MACE-MPA-0 (machine-learned potential) predicts that Cd2Ag2AsPO8 (space group Amm2, No. 38) has a Hill shear modulus of 22.98 GPa, a VRH-averaged elastic modulus E of 63.46 GPa, a maximum phonon frequency at Γ (simulation cell) of 936.0 cm⁻¹ and a mixing energy relative to CdAgPO4 and CdAgAsO4 in the Cmcm structure of 2.957 meV/atom.

GGA-PBE predicts that the (100) facet of ordered Hf0.5Ti0.5O2 (space group I-4m2, No. 119) (5.8 Å film) (remark: doubtful: it includes the strain energy of another functional's geometry) has an E_surf of 0.74 J m⁻².

r2SCAN+D3(BJ) predicts that the (110) facet of SnS2 (space group I-42d, No. 122) (12.2 Å film) has a CBM depth below vacuum of 4.86 eV. Experimentally, SnS2 (P-3m1) has an electron affinity of 4.16 eV (single crystal, 300 K, slight surface contamination, possible band bending, XPS and IPES).

HSE gives a two-dimensional crystal of ordered GeI0.5Br1.5 (remark: doubtful: it includes the strain energy of another functional's geometry) an enthalpy of mixing from the two-dimensional end members GeI2 and GeBr2 of the same structure type of 3.317 meV/atom.

GGA-PBEsol gives a nickel-on-silver substitution (site 1 of 3) in Ag3Cu3Sn2 (space group Pm, No. 6) (8.33% Ni) a density of states within about 0.4 eV of the Fermi energy of 0.285 states/eV per atom.

LDA gives high-temperature clinoenstatite (MgSiO3) (space group C2/c, No. 15) (remark: doubtful: it includes the strain energy of another functional's geometry) an E_f of -3.11 eV per atom. In the lab, MgSiO3 (enstatite (orthorhombic), Pbca) shows a formation enthalpy of -1545.6 kJ/mol (298.15 K).

HSE06@PBE predicts that a two-dimensional crystal of α-SnSe (space group Pnma, No. 62) (4 layers) has a calculated bandgap of 1.13 eV. As measured, SnSe (alpha phase, Pnma) has a band gap of 1.4 eV (few layers, film, 6 layers, 4.2 K, scanning tunneling spectroscopy).

r²SCAN predicts that the (100) facet of ZrTa4C5 (space group C2/m, No. 12) (4.6 Å film) has a density of states within about 0.2 eV of the Fermi energy of 0.504 states/eV per atom.

r²SCAN predicts that the (100) facet of C49-TiSi2 (5.3 Å film) has a density of states within about 0.2 eV of the Fermi energy of 0.710 states/eV per atom.

mBJ gives a platinum-on-copper substitution in BiCuSeO (space group P4/nmm, No. 129) (1 in 8) a calculated largest eigenvalue gap in the neighborhood of the Fermi level of 0.427 eV and a calculated E_gap (HOMO-LUMO) of 0.000 eV. As measured, BiCuSeO (P4/nmm) has an optical gap of 0.8 eV (at room temperature, by diffuse reflectance, on a powder).

PET-OMAD-S (machine-learned potential) predicts that the (110) facet of RhPtAl2 (space group P4/mmm, No. 123) (4.4 Å film) has an E_surf of 1.46 J m⁻².

GGA-PBEsol gives ordered MgSn0.25Ge0.25Si0.5N2 (space group P1, No. 1) a crystallographic density Dx of 4.052 g/cm^3, a mean nearest-neighbour (NN) spacing of 1.856 angstrom, a cell length a of 5.160 angstrom, a b-axis length of 5.493 angstrom, a lattice constant c of 6.604 angstrom and an average bond length from Ge to its 4 closest atoms of 1.878 angstrom.

LDA predicts that an iodine-on-sulfur substitution in 3R-Ta2CS2 (1 in 14) has a density of states within about 0.4 eV of the Fermi energy of 0.268 states/eV per atom.

GGA-PBEsol gives an aluminum-on-germanium substitution (site 3 of 11) in Ge11Si (space group P1, No. 1) (1 in 22) (remark: doubtful) a ΔE_sub of 0.36 eV.

LDA gives ordered Ba0.5Sr0.5ZrO3 (space group Imm2, No. 44) a maximum phonon frequency at Γ (simulation cell) of 810.8 cm⁻¹.

rev-vdW-DF2 gives a two-dimensional crystal of TiS3 (space group P2_1/m, No. 11) (2 layers) a CBM depth below vacuum of 5.32 eV.

GGA-PBE gives a neutral nitrogen vacancy defect (site 3 of 4) in ordered Ga0.5Al2.5N2As (space group P3m1, No. 156) (36-atom cell, from the pure elements) a defect formation energy of 1.69 eV.

GGA-PBEsol gives the (010) surface of SiO2 (space group Cc) (4.4 Å film) a mean nearest-neighbour (NN) spacing of 1.634 angstrom, a distance between the top and bottom atomic planes of the slab of 2.275 angstrom and a shortest interatomic distance of 1.615 angstrom.

LDA gives a phosphorus-on-tellurium substitution (site 1 of 8) in ordered TiW0.5Mo0.5Te4 (space group P3m1, No. 156) (1 in 24) a density of states within about 0.4 eV of the Fermi energy of 0.417 states/eV per atom.

GGA-PBE gives the (001) facet of rutile-type CaBr2 (8.8 Å film) an E_surf of 0.27 J m⁻².

GGA-PBEsol gives a (001) film of NiSi (about 9 Å thick, with Ir for the outermost Ni) a mean nearest-neighbour (NN) spacing of 2.333 angstrom, a separation of the outermost nuclei along the surface normal of 7.783 angstrom and a distance from a substituent to the closest unsubstituted atom of the slab of 2.328 angstrom.

GGA-PBEsol gives the (001) surface of alpha-cristobalite GeO2 (space group P41212) (5.5 Å film) a CBM depth below vacuum of 6.04 eV.

GGA-PBEsol gives the (010) facet of Pb3GeSn2 (space group Imm2, No. 44) (20.9 Å film) a WF of 4.27 eV.

SevenNet-0 (machine-learned potential) predicts that MgCuZn2O4 (space group Pm, No. 6) has a Debye temperature (elastic) of 361.5 K.

rev-vdW-DF2 predicts that the (010) facet of Hf2W2N5 (space group C2/m, No. 12) (8.5 Å film) has a WF of 3.35 eV.

GGA-PBE predicts that the (010) facet of PdSeS (space group P2_1/c, No. 14) (5.7 Å film) (remark: doubtful: it includes the strain energy of another functional's geometry) has an E_surf of 0.30 J m⁻².

PBE+D3(BJ) predicts that an oxygen-on-nitrogen substitution (next to 3 Ge) in ordered Ge1.5Si1.5N4 (space group R3, No. 146) (1 in 16) (remark: doubtful) has a total spin moment per cell of 0.407 μB and a largest on-site spin moment of 0.024 μB.

GGA-PBEsol predicts that the (110) facet of NaNO2 (space group Imm2, No. 44) (8.9 Å film) has an E_surf of 0.12 J m⁻².

vdW-DF-C09 gives a two-dimensional crystal of ScNbS2Se2 (space group C2/m, No. 12) (1 layer) a WF of 5.82 eV.

SevenNet-0 (machine-learned potential) predicts that Ag6SbAsO8 (space group P23, No. 195) has an E_f of -0.63 eV per atom.

r²SCAN gives InGaS3 (space group Cc) a cell length a of 11.71 angstrom, a b-axis length of 6.748 angstrom, a lattice constant c of 7.267 angstrom, a crystallographic density Dx of 3.797 g/cm^3, a mean nearest-neighbour (NN) spacing of 2.289 angstrom and a β (conventional cell) of 121.2 °.

WC gives the (100) facet of Sr2TiSnO6 (space group I4/m, No. 87) (5.7 Å film) (remark: doubtful: it includes the strain energy of another functional's geometry) an E_surf of 1.01 J m⁻².